Computed values

Formula	Space group	Theory	Remark	Result	experiment
MgAl4B	P6/mmm	r²SCAN, for the best-conducting or the mean polarisation	-	first plasmon energy E_p (best-conducting or mean polarisation) 15.66 eV	-
Rb3PdP	Cmcm	r²SCAN+rVV10	-	ΔH_f -0.3 eV/atom	-
titanium(II) telluride (TiTe)	P4/nmm	r²SCAN+rVV10	-	average volume per atom 23 A^3/atom	TiTe (P63/mmc): volume 20.34 Å³/atom (diffraction)
AgPt3O6	Cmmm	DFT-r2SCAN	-	average volume per atom 12 A^3/atom	-
TaMo4	I4/mmm	DFT-r2SCAN	-	fraction of incident solar radiation absorbed by a flat surface 35 %; LSPR quality factor −ε′/ε″ (λ = 633 nm) 0.05; reflectivity R(λ = 633 nm) 61 %; visible light transmittance of a film 10 nm thick 14 %; variation of reflectance R with polarisation at 633 nm 1 points; second-largest principal plasma energy ħω_p as a fraction of the largest 1	-
potassium metastannate (K2SnO3)	Pnma	DFT-r2SCAN	without LO-TO splitting	highest Γ-point phonon frequency 696 cm-1	-
CsCl-type nickel monoaluminide	-	phonons alone in r²SCAN, at 300 K	-	electron MFP at room temperature from r²SCAN 18.9 nm	-
TiGe2N4	R-3	r²SCAN with independent particles and HSE06's gap, at 589 nm	-	birefringence at 589 nm (if below the direct band gap) 0.019; real part of the refractive index at 589 nm (provided the direct gap exceeds the photon energy) 2.37	-
SiHBr	Pnma	r²SCAN+rVV10	-	magnetic moment 0.0 μB/atom	-
ScNbN2	P63/mmc	DFT-r2SCAN	-	computed lowest direct bandgap 0.06 eV	-
MgAgAs-type LuPtSb	-	DFT-HSE06	-	computed lowest direct bandgap 0.42 eV	-
dolomite-type SrSn(BO3)2	-	DFT-HSE06	-	computed energy gap 5.8 eV	-